Simulation summary

According to BEEF-vdW, cobalt gallate (Imma, #74) has a ΔE$_f$ of -1.50 eV per atom.
According to revPBE, NaCeP$_2$Se$_6$ (P2$_1$/c, #14) has a ΔE$_f$ of -0.73 eV per atom.
According to r2SCAN+D4, spinel MnFe2O4 (Fd-3m) has a ΔE$_f$ of -1.85 eV per atom. Experimentally, it has a formation enthalpy of -1226 kJ/mol (cubic, 298 K).
According to vdW-DF-cx, lithium metasilicate (Cmc2$_1$, #36) has a ΔE$_f$ of -2.60 eV per atom. Experimentally, it has a formation enthalpy of -1648.1 kJ/mol (298 K).
According to HSE06+D3, TlSe-type thallium monosulfide has a ΔE$_f$ of -0.29 eV per atom. Experimentally, it has a formation enthalpy of -52.72 kJ/mol (298 K).
At the optB86b-vdW level, calcium carbide (I4/mmm, #139) shows a ΔE$_f$ of -0.09 eV per atom. When it is measured, the formation enthalpy is -62.7 kJ/mol, or -0.217 eV/atom (298 K).
At the DFT-PBEsol level, calcium magnesium orthosilicate olivine shows a ΔE$_f$ of -3.03 eV per atom. Experimentally, it has a formation enthalpy of -3.349 eV/atom (monticellite, 298 K).
According to r2SCAN+U, ilmenite-type nickel titanate has a ΔE$_f$ of -2.48 eV per atom. In experiments on it, the formation enthalpy is -1202 kJ/mol (298 K, Kubaschewski's thermochemical tables).
According to r2SCAN+D3, tetragonal bismuth oxychloride (P4/nmm, #129) has a ΔE$_f$ of -1.48 eV per atom. In experiments on it, the formation enthalpy is -1.268 eV/atom (298.15 K).
According to B3LYP, strontium copper oxychloride (I4/mmm, #139) has a ΔE$_f$ of -2.31 eV per atom.
According to DFT-PBE, cadmium tin phosphide chalcopyrite has a ΔE$_f$ of -0.12 eV per atom. In experiments on it, the formation enthalpy is -89.8 kJ/mol.
At the HSEsol level, BaSnS$_2$ (P2$_1$/c, #14) shows a ΔE$_f$ of -1.45 eV per atom.
At the DFT-PBEsol level, thallium vanadium sulfide (I-43m, #217) shows a ΔE$_f$ of -0.58 eV per atom.
According to DFT-PBEsol, B20 osmium monosilicide has a ΔE$_f$ of -0.41 eV per atom. When it is measured, the formation enthalpy is -65.2 kJ/mol (298 K).
According to MS2, red bronze KMo3O9 (C2/m) has a ΔE$_f$ of -2.02 eV per atom.
At the DFT-r2SCAN level, PtTe (R-3m, #166) shows a ΔE$_f$ of -0.39 eV per atom.
According to rVV10, Bi$_6$Cu$_3$S$_{10}$I (Pnma, #62) has a ΔE$_f$ of -0.36 eV per atom.
According to DFT-PBE, ThMn12-type titanium beryllide has a ΔE$_f$ of -0.14 eV per atom.
According to BLYP, cesium triborate (P2$_1$2$_1$2$_1$, #19) has a ΔE$_f$ of -2.52 eV per atom.
At the SCAN level, α-Ta5Si3 (I4/mcm) shows a ΔE$_f$ of -0.59 eV per atom. Measurements on Ta5Si3 (I4/mcm) find a formation enthalpy of -76 kcal/mol (298 K).
According to r2SCAN+D4, Cs2Hg6S7 (P42nm) has a ΔE$_f$ of -0.54 eV per atom.
According to r2SCAN-L, C14 HfAl$_2$ has a ΔE$_f$ of -0.49 eV per atom.
At the rev-vdW-DF2 level, EuIrGe$_3$ (I4mm, #107) shows a ΔE$_f$ of -0.62 eV per atom.
At the HSE06+D3 level, Pb$_4$V$_2$O$_4$(Se$_2$O$_5$)(SeO$_3$)$_4$ (Fdd2, #43) shows a ΔE$_f$ of -1.25 eV per atom.